First-principles data

ScIn3O6 (space group R3, #146); LAK (remark: doubtful: it includes the strain energy of another functional's geometry); formation enthalpy: -2.45 eV per atom
NaPF4 (space group R-3m, #166); DFT-LDA; calculated min. direct gap: 3.259 eV
BaCa2V2O7 (space group Cmcm, #63); PBE+U; cell parameter a: 19.22 angstrom; cell parameter along the b axis: 5.655 angstrom; lattice parameter c: 5.629 angstrom
rock-salt YS; DFT (PBE); electronic density of states near the Fermi level (within about 0.4 eV): 0.431 states/eV per atom
ZnSnO3 (space group R32, #155); LDA+U; electron band mass: 0.20 m_0
NbMoCo4 (space group F-43m), +3% uniaxial strain along [111]; DFT-LDA; calculated bandgap: 0.00 eV
TiSiO4 (space group Pnc2, #30), biaxially strained by -1% in the (001) plane; DFT (PBE); atomic volume: 9.0 Å3/atom
PbCdS2 (space group P3m1, #156), at a pressure of 2 GPa; r2SCAN meta-GGA; electron band mass: 0.41 m_0
ordered Mg0.5Cd0.5SnO3 (space group R3, #146), under uniaxial strain of +3% in the [0001] direction; r2SCAN meta-GGA; atomic volume: 12.3 Å3/atom
Ta2Nb4AsP5 (space group Imm2), -0.75% biaxial strain in the (001) plane; DFT (PBEsol); cell parameter a: 3.302 angstrom; cell parameter along the b axis: 3.317 angstrom; lattice parameter c: 34.35 angstrom; density: 8.505 g/cm³; mean nearest-neighbour distance: 2.517 angstrom; shortest center-to-vertex distance in the Nb coordination polyhedron: 2.507 angstrom
Ba2AgSb (space group Fm-3m, #225), biaxially strained by -1% in the (110) plane; DFT (PBE); atomic volume: 35.9 Å3/atom
LiBaBi (space group P-6m2); GW (G₀W₀@PBE); calculated bandgap: 0.81 eV
beta-InSe; DFT-LDA; calculated min. direct gap: 0.303 eV; vs measured: band gap 1.28 eV
HfTiSi4 (space group P2/c); DFT (PBE); electronic density of states near the Fermi level (within about 0.4 eV): 0.337 states/eV per atom
BaPbHf2O6 (space group Pmm2); PBE0@PBE; calculated min. direct gap: 5.695 eV
cubic ScB12, biaxially strained by -0.75% in the (110) plane; DFT (PBE) (remark: doubtful); electronic density of states near the Fermi level (within about 0.4 eV): 0.079 states/eV per atom